Calculated properties

LDA run on triclinic C7H9NO2S in P1, No. 1, at 2 GPa (remark: doubtful) finished: electron effective mass = 1.86 mₑ
r²SCANh run on monoclinic Zr2SnSSe5 in Cm, No. 8, +1.6% equibiaxial strain in (001), other strain components zero finished: calculated lowest direct bandgap = 1.059 eV
LDA run on monoclinic Hg3SeTe2 in Cm, No. 8, ordered variant in Imm2 finished: calculated band gap = 0.0 eV
PET-OMat-S (machine-learned potential) run on orthorhombic Zn3STe2 in I2_12_12_1, No. 24 finished: formation energy from the elements = -0.4 eV per atom
PBEsol run on hexagonal Co3Cu in P6_3/mmc, No. 194 finished: mass density = 9.383 g/cm^3, mean nearest-neighbour (NN) spacing = 2.460 Å, unit-cell edge length a = 4.945 Å, lattice constant c = 4.018 Å, avg. NN distance at the Cu site (12 neighbors) = 2.471 Å
r2SCAN run on Mn2FePtNi4Pd4 in P1 finished: electronic density of states near the Fermi level (within about 0.4 eV) = 0.541 states/eV per atom, DOS spin polarization near E_F = -43.77 %, maximum site-projected spin moment = 3.889 Bohr magnetons
PBEsol run on tetragonal NaErO2 in I4_1/amd, No. 141 finished: volume per atom = 13 Å³/atom [lab value: NaErO2 (C2/c): volume 13.46 Å³/atom (diffraction)]
PBEsol run on tetragonal BaCuPTe4 in I-4, No. 82 finished: c44 = 6.53 GPa, ν (Hill average) = 0.359, longitudinal wave speed c_L in a polycrystal = 2.635 km/s, transverse wave speed c_T in a polycrystalline solid = 1.235 km/s, θ_D from the mean sound velocity = 126.7 K
HSE06 run on TiGe3 in Cmcm (remark: doubtful: the k-mesh, or the interpolation on it, may be too coarse) finished: electronic density of states near the Fermi level (within about 0.2 eV) = 0.271 states/eV per atom
HSE06 run on USbAsO6, sheet, +1% biaxial strain in its plane finished: calculated lowest direct bandgap = 3.756 eV, E(ε) − E(0) = 1.155 meV/atom, mean normal membrane stress (tension positive) = 0.607 N/m
PET-MAD-S 1.6 (machine-learned potential) run on orthorhombic Fr3RbBrCl3 in Amm2, No. 38 finished: formation energy from the elements = -2.1 eV per atom
PET-OMAD-S (machine-learned potential) run on monoclinic Zr5NbC5 in C2/m, No. 12, -0.75% strain applied along the [001] axis finished: E(ε) − E(0) = 0.694 meV/atom, uniaxial stress (tension positive) = -2.198 GPa
HSE06 run on tetragonal Ti3Ru2Al in P4/mmm, No. 123 (remark: without LO-TO splitting) finished: highest optical phonon frequency at Γ = 372 cm-1
r²SCAN+D3(BJ) run on orthorhombic ScCl3 in Pmmn, No. 59 finished: volume per atom = 25 Å³/atom [lab value: ScCl3 (R-3): volume 26.11 Å³/atom (293 K, diffraction)]
PBEsol+DMFT run on hexagonal Co3Ni in P-6m2, No. 187, under biaxial strain of +1% in the (0001) plane finished: largest persistent d-electron local moment in the paramagnet = 0.797 Bohr magnetons, largest instantaneous d-shell moment m_inst = 1.621 Bohr magnetons, quasiparticle mass renormalization = 2.160
WC run on hexagonal UPd2Al3 in P6/mmm, No. 191 (remark: not the ground state) finished: magnetization M = 0.4 μ_B/atom